Simulation summary

Ta3NbC4 [Cmmm] by PBE → longest distance from C to its first shell of neighbours 2.252 Å
CaGa5 [F-43m] by PBE → formation energy -0.2 eV/atom
ReSSe [P-3m1] by PBE+D3(BJ) → lowest optical phonon at the zone centre (negative if imaginary) 24.65 cm⁻¹
C, sheet, +1% biaxial strain in its plane by LDA → energy relative to the unstrained cell 6.798 meV/atom, mean in-plane stress, positive in tension 4.112 N/m
KNbO3 [Pm-3m] by HSE06 → calculated smallest direct gap 3.333 eV
Ni2PtCuAl2 [P-4m2] by PBEsol → lattice constant a 4.130 Å, lattice constant c 5.278 Å, density 7.931 g/cm³, mean distance to the nearest neighbour 2.416 Å
HfSnTi2O8 [P2] by r2SCAN (remark: doubtful) → hole mass (harmonic mean over directions) 2.682 m_e
MnCoSi [Pnma] by LDA → density 7.240 g/cm³, mean distance to the nearest neighbour 2.269 Å, lattice constant a 5.495 Å, lattice constant b 3.550 Å, lattice constant c 6.676 Å, mean distance from the Mn site to its 16 nearest neighbours 2.698 Å [experimental value: a = 5.857, b = 3.688, c = 6.856 Å (diffraction, on the paper's own axes)]
Cd4SSe2Te [Pm] by Stillinger-Weber (force field) → volume 28 Å³/atom
HfV3O8 [C222] by PBEsol → density of states within about 0.4 eV of the Fermi level 0.528 states/eV per atom, spin polarisation near the Fermi level 90.42 %, largest spin moment on one atom 1.076 μB
Zn4SSe2Te [P3m1] by PBE (remark: doubtful: the gap is so narrow that the bands may be inverted) → electron effective mass 0.10 m_e
CaCl2 [Fm-3m], [110]–[001] shear strain: +1.12% by HSE06@PBE → calculated band gap 6.4 eV [experimental value: unstrained CaCl2 (Pnnm): band gap = 10.5 eV (single crystal, XPS and quantum yield)]
HfO2 [P42/mnm], keeping the RuO2 lattice by LDA → calculated smallest direct gap 4.492 eV [experimental value: unstrained HfO2 (phase not stated): smallest direct gap = 5.9 eV]
Mg2PtPb [P63/mmc], under an applied pressure of 0.5 GPa by PBEsol → calculated band gap 0.0 eV
Ge2ZrTiO6 [P4/mmm] by HSE06 → calculated band gap 2.2 eV
BaSrHfPbO6 [F-43m] by PBEsol → volume 15 Å³/atom
In3Al2Sb5 [C2], keeping the Ga3Al2Sb5 lattice by TPSS → electron effective mass 0.27 m_e
Al3As2Sb [P3m1] by PBE+D3(BJ) → hole mass (harmonic mean over directions) 0.235 m_e
TaC [P3m1], under an applied pressure of 2 GPa by r2SCAN → density of states within about 0.4 eV of the Fermi level 0.372 states/eV per atom
LiBiV2O7 [C2], uniaxial ε_[001] = +1.6%, ε⊥ = 0 by PBEsol → hole mass (harmonic mean over directions) 1.351 m_e, energy relative to the unstrained cell 0.777 meV/atom, uniaxial stress, positive in tension 1.548 GPa
Pb4ZnS4Se [Cm] by HSE06@PBE → calculated smallest direct gap 1.652 eV
In2GaSe3, 2D slab by PBEsol → lattice constant a 3.904 Å, lattice constant b 20.33 Å, mean distance to the nearest neighbour 2.549 Å, height between the outermost atoms 5.517 Å
wurtzite BN, -2.4% strain applied along the [1-100] axis by LDA → volume 6 Å³/atom [experimental value: unstrained BN (F-43m): volume = 5.91 Å³/atom (diffraction)]
SnGe [I-4m2] by PBEsol+SOC → volume 23 Å³/atom